MnP-type nickel monosilicide, (100)-plane biaxial strain: +2%, cell clamped out of plane / HSE06 / total energy per atom referenced to zero strain 11.53 meV per atom / mean in-plane normal stress in the tension-positive convention 7.213 GPa
AlB4N5 in I-4 / BEEF-vdW / bulk elastic modulus 316 GPa
LiBa2AgBi2 in P-6m2, #187 / r2SCAN / volume 33 Å³/atom
BaMg in Pm-3m, #221 / PBEsol / bulk elastic modulus 18 GPa
Gd3GaO in Pm-3m, #221, -3.6% axial strain in the [001] direction / HSE06 (remark: not the ground state) / calculated bandgap energy 0.0 eV
PdAgZnIn in F-43m / HSE06 / formation energy from the elements -0.4 eV/atom
ordered WGe0.5Si1.5 in Cm, #8 / TM (remark: doubtful: it includes the strain energy of another functional's geometry) / formation energy from the elements -0.4 eV/atom
YHgNS in R-3m / r²SCAN+D3(BJ) / density 7.059 g cm⁻³ / mean nearest-neighbor separation 2.494 Å / lattice parameter a 3.821 Å / c-axis length 37.46 Å
MnFeZn4 in P4/mmm, +1.6% uniaxial strain along [100], other dimensions held / r2SCAN / net magnetization 1.1 μB/atom
fluorite-type AuIn2 / LDA / average DOS within approximately ±0.2 eV of the Fermi level 0.341 states/eV per atom / average Fermi velocity 11.68 10⁵ m/s
γ′-trinickel aluminide in Pm-3m, #221, (001)-plane biaxial strain: +1.6% / r2SCAN / average DOS within approximately ±0.2 eV of the Fermi level 0.572 states/eV per atom / average Fermi velocity 3.077 10⁵ m/s / near-E_F spin polarization -62.66 % / maximum local spin moment 0.366 Bohr magnetons / total energy per atom referenced to zero strain 3.836 meV per atom / mean in-plane normal stress in the tension-positive convention 3.362 GPa; vs lab value: unstrained Ni3Al (cubic Cu3Au type (L1_2), Pm-3m): ordered moment 0.075 μB (for Ni, magnetisation)
1T-tin diselenide in P-3m1, #164, shear strain of +4.5% between the [11-20] and [1-100] directions / DD-r²SCANH / calculated bandgap energy 1.3 eV; vs lab value: unstrained SnSe2 (P-3m1): band gap 1.23 eV (piezoreflectance and absorption)
magnesium boron nitride in P63/mmc, #194, -1.5% axial strain in the [1-100] direction / r2SCAN / volume 12 Å³/atom; vs lab value: unstrained Mg3BN3 (P63/mmc): volume 12.46 Å³/atom (diffraction)
Cd3STe2 in Imm2, #44, (001)-plane biaxial strain: -3% / rSCAN / calculated lowest direct band-gap energy E_dir 0.856 eV
Zn4SnGeO8 in F-43m / PBEsol / m_e* 0.20 m₀
Rb6ICl5 in P-62m / HSE06 / maximum zone-centre vibrational frequency of the computational cell 130.5 cm^-1 / enthalpy of mixing ΔH_mix from the P63/mmc end members RbI and RbCl 14.44 meV per atom
Ir2AuZn3 in P4/mmm / PBEsol / volume 14 Å³/atom
ScZrPd6 in P4/mmm, #123 / r2SCAN / density 10.17 g cm⁻³ / mean nearest-neighbor separation 2.812 Å / lattice parameter a 5.628 Å / c-axis length 3.993 Å / mean distance between the palladium site and the 12 closest atoms 2.817 Å
SrGeP2 in I-42d, #122 / HSE06 / volume 24 Å³/atom
face-centered cubic iridium, -2.25% axial strain in the [111] direction / MGGAC / (ρλ)_ab 3.735 10⁻¹⁶ Ω m² / c-axis resistivity scaling figure of merit (ρ_0λ) 3.901 10⁻¹⁶ Ω m²
ZrMoGeS6 in P3m1, #156 / HSE06 (remark: doubtful: it includes the strain energy of another functional's geometry) / formation energy from the elements -0.8 eV/atom
B2NSb in I-42d, #122 / DSH / calculated bandgap energy 1.8 eV
BaLuPd2Ga2 in P-3m1, #164 / HSE06 / average DOS within approximately ±0.2 eV of the Fermi level 0.576 states/eV per atom
TaMo3Se7Te in P3m1, #156, at 3 GPa / r²SCAN+D3(BJ) / lowest zone-center optical phonon frequency (negative if imaginary) 21.26 cm^-1
A15 V3Au in Pm-3n / LDA / average DOS within approximately ±0.2 eV of the Fermi level 1.751 states/eV per atom
RuAg4 in R-3m, #166, lattice fixed to that of RuPt4 / r²SCAN+rVV10 (remark: doubtful) / net magnetization 0.3 μB/atom
BaLaPt2Bi2 in P-3m1, #164 / r2SCAN (remark: without LO-TO splitting) / highest Γ-point phonon frequency 141 cm^-1
Nb4Si3GeTe4 in I-42m / r²SCAN+D3(BJ) / average DOS within approximately ±0.4 eV of the Fermi level 0.447 states/eV per atom
AgCu2PS4 in I-42m, #121 / optPBE-vdW / formation energy from the elements -0.3 eV/atom
PdPtGe in P4/nmm, #129 / PBEsol / lowest zone-center optical phonon frequency (negative if imaginary) 60.23 cm^-1
GaAl4N2As3 in I-4m2, #119, lattice fixed to that of GaAl4N2P3 / PET-OMat-S (machine-learned potential) (remark: without LO-TO splitting) / highest Γ-point phonon frequency 556 cm^-1
Mg2Zn4S2Te3Se in C2, #5 / MGGAC / hole conductivity effective mass (directional harmonic mean) 0.445 m₀